Computed values

1. NaCl-type SnAs, substitutional phosphorus on the arsenic site, 1 in every 16 substituted: DFT-LDA density of states within about 0.4 eV of the Fermi level 0.340 states/eV per atom
2. YAlO3 [R-3c]: HSEsol computed smallest direct gap 6.725 eV
3. Au5Sn [R32]: PBE+D3(BJ) (remark: doubtful) density of states within about 0.4 eV of the Fermi level 0.248 states/eV per atom
4. cubic K2SiF6 [Fm-3m], (110) surface, 8.8 Å film: DFT (PBE) computed band gap 6.61 eV [observed: bulk K2SiF6 (Fm-3m): optical gap = 9.6 eV (powder, 7.3 K, exciton peak in synchrotron VUV luminescence excitation spectrum)]
5. fluorite-type Al2Cu [Fm-3m], (110) surface, 6.1 Å film: PBE+D3 work function 4.36 eV
6. SiO2 [P6322]: DFT (PBE) lattice constant a 5.101 Å, lattice constant c 8.629 Å, density 2.053 g/cm³, mean distance to the nearest neighbour 1.620 Å, mean distance from Si to its 4 nearest neighbours 1.622 Å [observed: a = 5.05, c = 8.25 Å (tridymite, hexagonal P6322, high-temperature form, exists 350-465 C); SiO2 (amorphous, fused quartz fiber): density = 2.2 g/cm³]
7. MoFe2B4 [Immm]: DFT (PBE) lattice constant a 2.983 Å, lattice constant b 3.099 Å, lattice constant c 12.61 Å, density 7.151 g/cm³, mean distance to the nearest neighbour 1.947 Å, shortest distance between two atoms 1.787 Å [observed: a = 2.987, b = 3.097, c = 12.75 Å (single crystal, 293 K, single-crystal X-ray diffraction, on the paper's own axes)]
8. PdCrSb2 [P-3m1]: DFT (PBEsol) net moment 0.77 μB per atom
9. Pd2GeSi [P21], (100) surface, 4.9 Å film: DFT (PBE) density of states within about 0.2 eV of the Fermi level 0.238 states/eV per atom
10. Pt2Ni3Cu [P2/m]: DFT-LDA energy of formation -0.06 eV per atom
11. Nb2O5 [Pmmn]: MACE-MPA-0+D3(BJ) (machine-learned potential) energy of formation -2.70 eV per atom [observed: Nb2O5 (phase not stated): formation enthalpy = -455.2 kcal/mol, or -2.82 eV/atom (298 K, combustion calorimetry)]
12. WSSe [Cm], ultrathin sheet, 2 monolayers: DFT-LDA (remark: doubtful) electron affinity 4.13 eV
13. Sb4SeTe5, neutral antisite selenium on the antimony sublattice (next to 1 Se and 5 Te) in a sheet, calculated in a cell of 20 atoms: DFT (PBE) height between the outermost atoms 7.394 Å, mean outward shift of the defect site's first shell of neighbours 0.113 Å, largest shift of a host atom 0.776 Å
14. Li2CdPd [Fm-3m]: AM05 density of states within about 0.4 eV of the Fermi level 0.306 states/eV per atom
15. Mn2ZnAl(110) surface [P4/mmm], 7.7 Å thick film: DFT (PBEsol) work function 4.44 eV
16. MoSeTe [P63mc]: PET-OMAD-S+D3(BJ) (machine-learned potential) (remark: without LO-TO splitting) top optical phonon 333 cm⁻¹
17. NaGeTaO5 [C2/c], neutral oxygen vacancy defect (next to 1 Ge and 1 Ta), supercell size: 32 atoms, reference: pure elements: SevenNet-0 (machine-learned potential) defect formation energy 3.66 eV
18. Na3Cl2Br(11-20) surface [P-6m2], 4.0 Å thick film: hybrid DFT (HSE06) electron affinity 1.92 eV
19. AlB2-type ScB2 [P6/mmm], (11-20) surface, 6.3 Å film: AM05 (remark: doubtful) density of states within about 0.2 eV of the Fermi level 0.605 states/eV per atom
20. La2Co2O3Se2 [I4/mmm]: DFT (PBEsol) (remark: not the ground state) density of states within about 0.2 eV of the Fermi level 0.552 states/eV per atom, spin polarisation near the Fermi level -26.66 %, largest spin moment on one atom 2.159 μB [observed: ordered moment = 3.5 μB (for Co, at 10 K, by neutron diffraction, on a powder)]
21. beta-Si3N4 [P63/m], S substituting for N (site 1 of 2), 1 in 16: PBEsol+D3(BJ) (remark: doubtful: it includes the strain energy of another functional's geometry) substitution energy 4.76 eV
22. Ba2ZnSb2 [Ibam]: DFT (PBE) volume 36.8 Å³ per atom [observed: volume = 35.37 Å³/atom (200 K, diffraction)]
23. CdO [F-43m], (110) surface, 9.0 Å film: DFT (r2SCAN) surface energy 0.91 J/m² [observed: CdO (Fm-3m): mean surface energy = 0.5 J/m² (rough surface enthalpy from heat of dissolution of powder, heat of solution calorimetry)]
24. tetragonal HfO2, substitutional zirconium on the hafnium site, 1 in every 8 substituted: SevenNet-l3i5 (machine-learned potential) substitution energy 0.60 eV
25. Cu3Au-type TiPt3: DFT (PBEsol) mean Fermi velocity 2.774 10⁵ m/s
26. Cd6SSe5 [R3], Mg substituting for Cd (site 3 of 4), 1 in 12: DFT (PBEsol) (remark: doubtful: it includes the strain energy of another functional's geometry) substitution energy -1.52 eV
27. Fe3Ni2, (001) film, about 13 Å thick ({100} on the underlying tetragonal axes), with Pt for the outermost Ni: DFT (PBEsol) mean distance to the nearest neighbour 2.456 Å, height between the outermost atoms 12.26 Å, distance from a replaced site to the nearest atom of the rest of the film 2.526 Å
28. TiCd [P4/nmm]: DFT (PBEsol) lattice constant a 2.864 Å, lattice constant c 8.866 Å, density 7.322 g/cm³, mean distance to the nearest neighbour 2.835 Å, shortest distance between two atoms 2.807 Å [observed: a = 2.904, c = 8.954 Å (X-ray powder photographs)]
29. AlBNP [P-6m2], neutral B vacancy, under +1.5% of biaxial strain in the (0001) plane (on the ordered crystal's own axes), 48-atom cell: PBE+D3(BJ) (remark: doubtful: the moment doesn't fit the electron count, so bands are partly filled on this k-mesh) net spin moment of the cell 2.795 μB, largest spin moment on one atom 0.156 μB
30. TlAlSSe(11-20) surface [R3m], 7.3 Å thick film: DFT (PBE) ionization potential 5.46 eV
31. YSc2InN4 [I-4m2]: DFT (PBEsol) lattice constant a 4.628 Å, lattice constant c 9.241 Å
32. MgCdS2 [R-3m]: DFT (r2SCAN) lattice constant a 3.771 Å, lattice constant c 18.50 Å